smithsonite (ZnCO3) (space group R-3c) by G0W0 with spin-orbit coupling -> theoretical band gap 6.92 eV
Sr$_{4}$SnN$_{4}$ (space group P-1, triclinic) by HSE06 -> theoretical band gap 1.68 eV
cadmium(II) chromate (space group Cmcm, orthorhombic) by HSE06 -> theoretical band gap 3.54 eV
alpha-GeSe (space group Pnma) by HSE06 -> theoretical band gap 1.36 eV [experimental value: band gap = 1.16 eV (orthorhombic)]
Cd4BeTe5 (space group I-4) by HSE06 -> theoretical band gap 1.92 eV
CaCu$_{2}$Si$_{2}$ (space group I4/mmm, tetragonal) by r2SCAN -> theoretical band gap 0.00 eV
HgSO4 (space group Pmn21) by HSE06 -> theoretical band gap 3.19 eV [experimental value: band gap = 4.13 eV (298 K, UV-Vis-NIR transmittance)]
Sr$_{4}$HfO$_{6}$ (space group R-3c, rhombohedral) by HSE06 -> theoretical band gap 5.37 eV
La$_{3}$Te$_{2}$S (space group P-3m1, trigonal) by r²SCAN+rVV10 -> theoretical band gap 0.00 eV
Cd2V2O7 (space group C2/m) by HSE06 -> theoretical band gap 4.10 eV
GaSiSe (space group R-3m, rhombohedral), start: r²SCAN by GW (G₀W₀@r²SCAN) -> theoretical band gap 2.00 eV
CsNdW$_{2}$O$_{8}$ (space group C2/c, monoclinic) by HSE06 (remark: 4f levels left out) -> theoretical band gap 5.15 eV
BiAl₃₁N₃₂ (space group P4̄3m, no. 215) by r2SCAN -> theoretical band gap 1.23 eV
Gd$_{3}$ScMo$_{6}$O$_{24}$ (space group P1, triclinic) by HSE06 -> theoretical band gap 4.63 eV
LaPSe4 (space group P21/m) by rev-vdW-DF2 -> theoretical band gap 1.09 eV
BiCdO$_{3}$ (space group R3, rhombohedral) by HSE06 -> theoretical band gap 1.78 eV
NaBa$_{2}$InO$_{4}$ (space group P4/mmm, tetragonal) by HSE06 -> theoretical band gap 1.47 eV
Bi$_{2}$GeO$_{5}$ (space group C2/m, monoclinic) by HSE06 -> theoretical band gap 3.87 eV [experimental value: Bi2GeO5 (orthorhombic, Cmc21): optical gap = 3.35 eV (powder, nanostructure, from absorption edge near 370 nm, nanosheet microflowers, UV-vis diffuse reflectance)]
Ca$_{2}$TiPt$_{7}$As$_{2}$P (space group I-4m2, tetragonal) by r2SCAN -> theoretical band gap 0.00 eV
K$_{2}$Cu$_{5}$Te$_{5}$ (space group Cmcm, orthorhombic) by r2SCAN -> theoretical band gap 0.00 eV
Hf7TiO16 (space group P2) by HSE06 -> theoretical band gap 5.23 eV
Sc$_{2}$InTe$_{4}$ (space group Cmcm, orthorhombic) by HSE06 -> theoretical band gap 0.00 eV
chalcopyrite lithium indium ditelluride, start: r²SCAN by GW (G₀W₀@r²SCAN) -> theoretical band gap 2.72 eV [experimental value: band gap = 1.5 eV (tetragonal, direct)]
Ag$_{16}$Ga$_{8}$Al$_{8}$OSe$_{31}$ (space group P1, triclinic) by HSEsol -> theoretical band gap 1.75 eV
(NO$_{2}$)$_{8}$PaSb$_{7}$F$_{48}$ (space group Immm, orthorhombic) by HSE06 -> theoretical band gap 5.35 eV
Ge$_{7}$TaTe$_{16}$ (space group I-4, tetragonal) by HSE06 -> theoretical band gap 0.58 eV
Sr$_{3}$Bi$_{2}$O (space group Pbam, orthorhombic) by r2SCAN -> theoretical band gap 0.00 eV
copper(I) aluminate (space group R-3m, rhombohedral), nonmagnetic calculation by r2SCAN -> theoretical band gap 0.91 eV
TaTe$_{5}$ (space group Cmcm, orthorhombic) by r²SCAN+rVV10 -> theoretical band gap 0.00 eV
rubidium magnesium trichloride (space group P6$_{3}$/mmc, hexagonal) by HSE06 -> theoretical band gap 6.45 eV
BiInS$_{3}$ (space group P2$_{1}$/m, monoclinic) by HSE06 -> theoretical band gap 1.97 eV [experimental value: BiInS3 (Pnma): band gap = 1.3 eV (film, 500 nm, optical absorption)]
1T-platinum disulphide by HSE06 -> theoretical band gap 1.35 eV [experimental value: band gap = 0.95 eV (layer-type structure)]